Rh2AgCu3 in P4/mmm by PET-OMat-S (machine-learned potential) → V/N 13.7 Å^3/atom
CsPdO6I in P312 by SevenNet-l3i5 (machine-learned potential) → arithmetic mean of the Voigt and Reuss shear moduli 16.32 GPa, Hill-averaged Young's modulus 43.07 GPa, C11 102.3 GPa, C12 50.39 GPa, C13 16.82 GPa, C33 40.00 GPa
Tl4RuO4 in C2/m by rSCAN → DOS within ~0.2 eV of EF 0.268 states/eV per atom, spin polarization around the Fermi energy 80.31 %, largest local magnetic moment (spin contribution) 1.648 μ_B
NbPdSi in Pnma, biaxial ε∥ = -1.2%, (010) plane by DFT-r2SCAN → unit-cell parameter a 6.387 Å, unit-cell edge length b 3.807 Å, c-axis lattice parameter 7.363 Å, volumetric mass density 8.438 g/cm3, ⟨dNN⟩ 2.490 Å, shortest Pd–neighbor distance in the first coordination shell 2.404 Å [observed: NbPdSi (Pnma): a = 6.43, b = 3.767, c = 7.444 Å (Guinier powder X-ray diffraction, on the paper's own axes)]
Zr5Co2SiGe3 in P3m1 by DFT-PBEsol → magnetization M 0.08 μB/atom
ordered SnSi0.5Ge2.5C in Cm, biaxial ε∥ = -1%, (001) plane by DFT-r2SCAN → calculated band gap 0.00 eV
Li2CdSiS2Se2 in Pm by BEEF-vdW → mh* (harmonic average over directions) 0.809 m_0, median ħω of optical transitions 5.942 eV, relative energy E_rel (reference: Fmm2 ordering) 1.319 meV/atom
IrPd2AgO6 in R3 by PBEsol+DMFT → maximum PM-phase persistent d-shell moment 0.240 μ_B, largest equal-time local magnetic moment of any d shell 1.165 μ_B, quasi-particle mass in units of the bare band mass 1.104
CaZrN2 in P4/mmm, 67% unlike-species pairs, P2/m ordering by DFT-r2SCAN → volumetric mass density 5.105 g/cm3, ⟨dNN⟩ 2.313 Å
Mn13Fe3 in Amm2, biaxial ε∥ = +2.4%, (100) plane by DFT-PBEsol (remark: doubtful) → V/N 10.8 Å^3/atom
orthorhombic zinc tin nitride in Pna21 by r²SCAN+rVV10 (remark: doubtful: it includes the strain energy of another functional's geometry) → structural energy difference relative to the R3m form -120.2 meV/atom
La3RhPd2Ga3 in P-62m by DFT-r2SCAN → V/N 21.4 Å^3/atom